First-principles data

Compound  Symmetry  Case  expt.  Functional  Remark  Result
Ca2ZnN2  I4/mmm  neutral N monovacancy, 25-atom cell, from the pure elements  -  PBEsol  -  formation energy 1.69 eV
InGa3N4  P3m1  neutral N vacancy (site 1 of 4), 32-atom cell  InGa3N4 (alloy, P63mc): band gap = 2.55 eV (film, 105 nm, 295 K, optical transmission)  PBEsol  doubtful  calculated largest Eg near the Fermi energy 1.532 eV
Li  Cmcm  -  Li (Im-3m): volume = 21.61 Å³/atom (293 K, diffraction)  PBE  -  volume per atom 20.1 Å3/atom
AlYO3  P3m1  (11-20) facet, 9.9 Å film  -  HSE06@PBE  -  calculated energy band gap 4.39 eV
cubic MgRbF3  -  -  -  PET-MAD-S 1.6+D3(BJ) (machine-learned potential)  -  volume per atom 13.2 Å3/atom
Mg2SO  P4/mmm  -  -  PBE+D3(BJ)  -  volume per atom 13.6 Å3/atom
MgGeN2  P3m1  In dopant on a Ge site, 1 in 9  -  PET-OMat-S (machine-learned potential)  -  ΔE_sub 1.16 eV
CuGaAl  F-43m  (110) facet, 10.1 Å film  -  PBE+D4  doubtful  electronic DOS in a window of about ±0.2 eV centered on the Fermi energy 0.280 states/eV per atom
Ti4C3N  R-3m  (11-20) facet, 7.6 Å film  -  BLYP  doubtful: it includes the strain energy of another functional's geometry  surface energy γ 3.01 J/m^2
orthorhombic PtSi  -  (001) facet, 6.0 Å film  PtSi (Pnma): work function = 4.97 eV  PBE  -  electron work function 4.70 eV
MgGeP2  I-42d  (110) surface, 8.2 Å film  -  r²SCAN  -  ionization potential (IP) 5.59 eV
zinc-blende GaAs  F-43m  -  volume = 22.59 Å³/atom (diffraction)  PBE+D3  -  volume per atom 23.5 Å3/atom
GeS  -  neutral Ge-on-S antisite in a sheet, 32-atom cell  -  PBE+D3  -  E_vac − E_CBM 4.21 eV
BaZnSbF  P4/nmm  -  -  r²SCAN  -  calculated electronic gap between occupied and empty levels 0.000 eV
Zn2PI  R3m  -  -  rev-vdW-DF2  -  direction-averaged hole mass mh (harmonic mean) 0.216 m₀
ordered Sn0.125Si0.875C  Pm  neutral Si monovacancy (site 5 of 7), 32-atom cell, from the pure elements  -  PET-OMat-S+D3(BJ) (machine-learned potential)  -  formation energy 6.53 eV
Cu2InAl3  Fmm2  (110) surface, 4.4 Å film  -  PBE  doubtful  electronic DOS in a window of about ±0.2 eV centered on the Fermi energy 0.409 states/eV per atom
TiCrB4  P6/mmm  C dopant on a B site, 6.25% C  -  r²SCAN  -  electronic DOS in a window of about ±0.4 eV centered on the Fermi energy 0.307 states/eV per atom; spin polarization around the Fermi energy 55.13 %; M_tot per cell 8.919 μ_B; max. atomic spin moment ms 2.435 μ_B
SrCaPBr  P4/mmm  (110) facet, 6.1 Å film  -  PBE  -  E_vac − E_CBM 2.35 eV
GeSSe  P3m1  sheet, 1 layer  -  TPSS  doubtful: it includes the strain energy of another functional's geometry  ΔEf -0.19 eV/atom
4H-Ge  P63/mmc  (0001) surface, 6.7 Å film, hydrogen-capped  -  r²SCAN  -  E_vac − E_CBM 3.92 eV
Nb2AsP  Pc  -  -  PBEsol  -  ΔEf -0.92 eV/atom
Zn2AsBr  R3m  (11-20) surface, 8.1 Å film  -  SevenNet-0 (machine-learned potential)  -  surface energy γ 0.13 J/m^2
VSnS4  C2/m  2D slab, 2 layers  -  HSE06  -  net spin moment 0.17 μB/atom
kieserite-type MgH2SeO5  -  Zn dopant on a Mg site, 1 in 4  -  PBEsol  -  calculated largest Eg near the Fermi energy 3.490 eV; calculated electronic gap between occupied and empty levels 3.490 eV
KBiS2  R-3m  (10-10) facet, 6.0 Å film  -  PBE  -  electron work function 3.03 eV
ordered Al0.4In0.2Ga0.4P  Imm2  -  -  PBE  -  ΔEf -0.46 eV/atom
3R-WS2  R3m  sheet, 2 layers  -  optB88-vdW  -  energy of cleavage 0.46 J/m^2
RuCuAl4  P4/mmm  -  -  optB88-vdW  -  electronic DOS in a window of about ±0.4 eV centered on the Fermi energy 0.371 states/eV per atom
InP  I-4m2  Pb substituting for In, under -0.5% of biaxial strain in the (001) plane, 1 in 16  -  PBE+D3  doubtful  M_tot per cell 0.500 μ_B; max. atomic spin moment ms 0.098 μ_B
NbSnS2  P6_3/mmc  Ga dopant on a Sn site, 1 in 8  -  PBE  -  ΔE_sub 0.13 eV
fluorite-type CoSi2  -  -  -  revPBE  -  electronic DOS in a window of about ±0.2 eV centered on the Fermi energy 0.339 states/eV per atom; mean magnitude of the group velocity on the Fermi surface 7.514 10⁵ m/s